First-principles data

- Al3P2As in Cm: HSE06@PBE theoretical smallest direct gap 2.705 eV
- ordered Ga0.5Al0.5As in Cm, -0.8% strain applied along the [100] axis: HSE06@PBE theoretical smallest direct gap 1.863 eV
- GeBi4Te7 in P-3m1: PBE theoretical smallest direct gap 0.426 eV; vs expt.: band gap 0.22 eV (0 K)
- AgCu2Al3O6 in C2/m, (001) in-plane biaxial strain of -1.5%: HSEsol theoretical smallest direct gap 3.753 eV
- MgZn2O3 in P63mc: HSE06@PBE theoretical smallest direct gap 3.183 eV; vs expt.: MgZn2O3 (alloy, P63mc): band gap 3.99 eV (film, optical transmission)
- OsSnTe in Pmn21: PBE theoretical smallest direct gap 0.757 eV
- ZrSiO4 in P-6m2: r²SCAN theoretical smallest direct gap 5.359 eV
- Zn6Se5Te in R3: HSEsol theoretical smallest direct gap 2.354 eV
- ScPb2TaO6 in Amm2: PBEsol theoretical smallest direct gap 2.782 eV
- InAlP2 in P-4m2, +1% uniaxial strain along [001]: PBE0@PBE theoretical smallest direct gap 3.174 eV; vs expt.: Al0.5In0.5P (alloy, F-43m): smallest direct gap 2.61 eV (film, 6e+17 carriers per cm³, p-type cladding layer in laser structure, photoreflectance)
- WSTe in R3m: PBE0@PBE theoretical smallest direct gap 2.634 eV
- rocksalt lead telluride in Fm-3m, -1.2% strain applied along the [001] axis: GLLB-SC theoretical smallest direct gap 1.275 eV; vs expt.: unstrained PbTe (rocksalt, Fm-3m): smallest direct gap 0.32 eV (300 K, direct)
- Zn8S7Se in P3m1, at 10 GPa: HSE06@PBE theoretical smallest direct gap 3.215 eV
- rhombohedral barium titanate, +3% biaxial strain parallel to (0001), zero out-of-plane strain: PBE0 theoretical smallest direct gap 5.516 eV; vs expt.: unstrained BaTiO3 (tetragonal, P4mm): smallest direct gap 3.13 eV (single crystal, 298 K, from k^2 extrapolation, optical absorption edge)
- In2SeS, sheet: PBEsol theoretical smallest direct gap 1.879 eV
- ordered CdSe0.25Te0.75 in P3m1, (0001) in-plane biaxial strain of -1%: RPBE theoretical smallest direct gap 0.446 eV
- PbBi4Te7 in P-3m1: HSE06@PBE (remark: doubtful: the step to a band edge, which was taken from another method's bands, may not hold here) theoretical smallest direct gap 0.595 eV; vs expt.: band gap 0.2 eV
- zincblende cadmium telluride in F-43m: HSE03 theoretical smallest direct gap 1.363 eV; vs expt.: band gap 1.44 eV
- ordered AlTe0.5Se0.25S0.25 in P3m1, (0001) in-plane biaxial strain of +3%: B3PW91 theoretical smallest direct gap 1.914 eV
- SrCaGaSbO6 in I-4: PBEsol theoretical smallest direct gap 1.905 eV
- anti-Ruddlesden-Popper Ca4Sb2O in I4/mmm, (001) in-plane biaxial strain of +0.8%: HSE06@PBE theoretical smallest direct gap 2.033 eV
- ordered Si0.625Ge0.375 in P-43m, -0.75% strain applied along the [110] axis: r2SCANh theoretical smallest direct gap 1.060 eV
- PbCdSSe in P3m1, -0.5% uniaxial strain along [11-20]: HSE06@PBE theoretical smallest direct gap 1.359 eV
- h-BN in P63/mmc, +3% biaxial strain in the (0001) plane: HSE06@PBE theoretical smallest direct gap 4.621 eV; vs expt.: BN (hexagonal layered, P63/mmc): smallest direct gap 6.36 eV (film, 300 K, photocurrent excitation spectroscopy)